Compound & Symmetry & Case & Functional & Remark & Result & experimental value \\
\hline
niobium vanadium titanium oxide (NbVTi$_{2}$O$_{8}$) & C222 & - & LAK & - & DOS near E$_{F}$ (about ±0.4 eV) 0.262 states/eV per atom; spin polarization near the Fermi level 94.02 %; maximum local spin moment 1.751 μB & - \\
magnesium mercury sulfide (MgHg$_{5}$S$_{6}$) & R32 & - & GGA-PBEsol & doubtful: it relaxed to a cell whose proportions differ from the given one's by over 8% & elastic modulus C$_{44}$ 16.47 GPa; Poisson's ratio ν$_{H}$ in the Hill approximation 0.381; longitudinal sound speed in the polycrystalline material 3.646 km/s; polycrystalline shear wave velocity 1.597 km/s; Debye temperature from elastic wave velocities 187.4 K & - \\
YFeC2 & P4/nmm & on the lattice of LuFeC2 & HSE06 hybrid DFT & - & DOS near E$_{F}$ (about ±0.2 eV) 0.287 states/eV per atom; spin polarization near the Fermi level 8.66 %; maximum local spin moment 2.041 μB & - \\
BiAsO4 & I41/amd & - & r2SCAN meta-GGA & - & electron band mass 1.28 m0 & - \\
cesium calcium bismuth oxide (CsCa$_{2}$BiO$_{5}$) & Immm & - & HSE06+BSE & - & binding energy of the first direct exciton 0.890 eV; spectral position of the lowest-energy bright exciton 2.564 eV & - \\
chalcopyrite silver gallium selenide & - & at 4 GPa & WC & - & average volume per atom 23.3 Å³/atom & AgGaSe2 (I-42d) at ambient pressure: volume 24.26 Å³/atom (diffraction) \\
TaPd2Ni & I4/mmm & - & r2SCAN meta-GGA & - & Debye temperature from elastic wave velocities 374.5 K & - \\
Zr$_{2}$Sn$_{2}$S$_{7}$Se & P3m1 & - & PET-OMat-S+D3(BJ) (machine-learned potential) & - & formation energy per atom -1.07 eV atom⁻¹ & - \\
Pb3O4 & Pbam & -1% biaxial strain in the (001) plane & HSE06 hybrid DFT & - & average volume per atom 17.2 Å³/atom & unstrained Pb3O4 (P42/mbc): volume 18.20 Å³/atom (293 K, diffraction) \\
ordered Sn$_{0.5}$Si$_{6.5}$C & P$\bar{4}$2m & - & r2SCAN meta-GGA & - & Debye temperature from elastic wave velocities 632.9 K & - \\
lithium cobalt chloride (LiCoCl$_{3}$) & Cmc2$_{1}$ & - & rev-vdW-DF2 & - & electron band mass 1.93 m0 & - \\
rutile WO2 & P42/mnm & - & DFT-LDA & - & DOS near E$_{F}$ (about ±0.2 eV) 0.258 states/eV per atom; polycrystalline shear modulus in the Voigt-Reuss-Hill approximation 159.6 GPa; Young's modulus (Voigt–Reuss–Hill average) 413.6 GPa; elastic modulus C$_{11}$ 481.6 GPa; elastic modulus C$_{12}$ 382.4 GPa; elastic modulus C$_{13}$ 187.9 GPa & - \\